Calculated properties

| formula | symmetry | theory | remark | result | experiment |
|---|---|---|---|---|---|
| Bi6ZnMn6 | P-62m | r2SCAN meta-GGA | - | maximum magnetic moment on an individual atom 4.15 μ_B; μ_0M_s 0.92 T; spin polarization ratio at the Fermi energy (absolute value) 4 %; energetic preference for ferromagnetism over the lowest-lying alternative ordering 77 meV per magnetic atom | - |
| La2Co2PdP4 | P-4m2 | r2SCAN meta-GGA | the magnetic order is undecided | maximum magnetic moment on an individual atom 0.99 μ_B; μ_0M_s 0.00 T; spin polarization ratio at the Fermi energy (absolute value) 0.0 %; energetic preference for ferromagnetism over the lowest-lying alternative ordering -2 meV per magnetic atom | - |
| CrBaRb2Se4 | Fmm2 | r2SCAN meta-GGA | - | maximum magnetic moment on an individual atom 2.05 μ_B; μ_0M_s 0.00 T; energetic preference for ferromagnetism over the lowest-lying alternative ordering -3 meV per magnetic atom | - |
| MnV3O(OH)10·H2O | Pc | r²SCAN+U+rVV10 | the magnetic order is undecided | maximum magnetic moment on an individual atom 4.14 μ_B; μ_0M_s 0.53 T | - |
| Co3OF5 | Cm | r2SCAN meta-GGA | - | maximum magnetic moment on an individual atom 2.70 μ_B; μ_0M_s 0.24 T | - |
| AlBe2Mn2 | I4/mmm | r2SCAN meta-GGA | - | maximum magnetic moment on an individual atom 3.35 μ_B; μ_0M_s 0.00 T; spin polarization ratio at the Fermi energy (absolute value) 0.0 %; energetic preference for ferromagnetism over the lowest-lying alternative ordering -141 meV per magnetic atom | - |
| CsFeC2O6 | R-3 | r²SCANh | - | maximum magnetic moment on an individual atom 4.06 μ_B; μ_0M_s 0.00 T; energetic preference for ferromagnetism over the lowest-lying alternative ordering -20 meV per magnetic atom | - |
| RaNiMn2O6 | P-31m | r2SCAN meta-GGA | the magnetic order is undecided | maximum magnetic moment on an individual atom 2.54 μ_B; μ_0M_s 0.34 T; energetic preference for ferromagnetism over the lowest-lying alternative ordering -28 meV per magnetic atom | - |
| Fe2CuBiPbS6 | Cm | r2SCAN meta-GGA | - | maximum magnetic moment on an individual atom 3.44 μ_B; μ_0M_s 0.00 T; energetic preference for ferromagnetism over the lowest-lying alternative ordering -389 meV per magnetic atom | - |
| Zn4Mn2As2Te3 | I-4m2 | r²SCAN+rVV10 | - | maximum magnetic moment on an individual atom 4.00 μ_B; μ_0M_s 0.00 T; energetic preference for ferromagnetism over the lowest-lying alternative ordering -431 meV per magnetic atom | - |
| Fe2Li7N3 | P6/mmm | r2SCAN meta-GGA | - | maximum magnetic moment on an individual atom 2.39 μ_B; μ_0M_s 0.00 T; spin polarization ratio at the Fermi energy (absolute value) 0.0 %; energetic preference for ferromagnetism over the lowest-lying alternative ordering -463 meV per magnetic atom | - |
| hexagonal gadolinium hydroxide | - | r2SCAN meta-GGA | - | maximum magnetic moment on an individual atom 6.91 μ_B; μ_0M_s 0.00 T; energetic preference for ferromagnetism over the lowest-lying alternative ordering -1 meV per magnetic atom | saturation moment per atom = 0.9986 μB (powder, in a saturating field, 2 K, SQUID magnetisation) |
| Gd2GeI2 | P-3m1 | r²SCAN+rVV10 | - | maximum magnetic moment on an individual atom 7.06 μ_B; μ_0M_s 0.00 T; energetic preference for ferromagnetism over the lowest-lying alternative ordering -14 meV per magnetic atom | - |
| WMnLiCl6 | P312 | r²SCAN+U | the magnetic order is undecided | maximum magnetic moment on an individual atom 4.49 μ_B; μ_0M_s 0.00 T; energetic preference for ferromagnetism over the lowest-lying alternative ordering -7.7 meV per magnetic atom | - |
| Au2PuSi2 | I4/mmm | r2SCAN meta-GGA | - | maximum magnetic moment on an individual atom 5.13 μ_B; μ_0M_s 0.00 T; spin polarization ratio at the Fermi energy (absolute value) 0.0 % | - |
| BaCr2P2 | I4/mmm | r2SCAN meta-GGA | - | maximum magnetic moment on an individual atom 2.79 μ_B; μ_0M_s 0.00 T; spin polarization ratio at the Fermi energy (absolute value) 0.0 %; energetic preference for ferromagnetism over the lowest-lying alternative ordering -129 meV per magnetic atom | - |
| CuMnSe2 | I-42d | r²SCAN+rVV10 | - | maximum magnetic moment on an individual atom 4.03 μ_B; μ_0M_s 0.53 T; spin polarization ratio at the Fermi energy (absolute value) 100 %; energetic preference for ferromagnetism over the lowest-lying alternative ordering 81 meV per magnetic atom | - |
| MnNiTl2Cl6 | P4/mbm | r²SCAN+U | - | maximum magnetic moment on an individual atom 4.44 μ_B; μ_0M_s 0.00 T; energetic preference for ferromagnetism over the lowest-lying alternative ordering -85 meV per magnetic atom | - |
| Na3Fe2O7P | P1 | DFT (PBE) | - | maximum magnetic moment on an individual atom 3.23 μ_B; μ_0M_s 0.00 T; energetic preference for ferromagnetism over the lowest-lying alternative ordering -568 meV per magnetic atom | - |
| NiO(OH) | Pmn21 | r2SCAN meta-GGA | - | maximum magnetic moment on an individual atom 0.96 μ_B; μ_0M_s 0.40 T; energetic preference for ferromagnetism over the lowest-lying alternative ordering 45 meV per magnetic atom | - |
| Fe2Mn5Cd2S10 | C2 | r²SCAN+rVV10 | - | maximum magnetic moment on an individual atom 4.07 μ_B; μ_0M_s 0.42 T; energetic preference for ferromagnetism over the lowest-lying alternative ordering -303.4 meV per magnetic atom | - |
| Li2MnN2 | P-3m1 | r2SCAN meta-GGA | - | maximum magnetic moment on an individual atom 2.59 μ_B; μ_0M_s 0.00 T; energetic preference for ferromagnetism over the lowest-lying alternative ordering -8 meV per magnetic atom | - |
| GaCuU | P6_3/mmc | r2SCAN meta-GGA | - | maximum magnetic moment on an individual atom 2.32 μ_B; μ_0M_s 0.00 T; spin polarization ratio at the Fermi energy (absolute value) 0.0 %; energetic preference for ferromagnetism over the lowest-lying alternative ordering -37 meV per magnetic atom | - |
| MnKF5 | P4/mmm | r2SCAN meta-GGA | - | maximum magnetic moment on an individual atom 2.38 μ_B; μ_0M_s 0.00 T; energetic preference for ferromagnetism over the lowest-lying alternative ordering -11 meV per magnetic atom | - |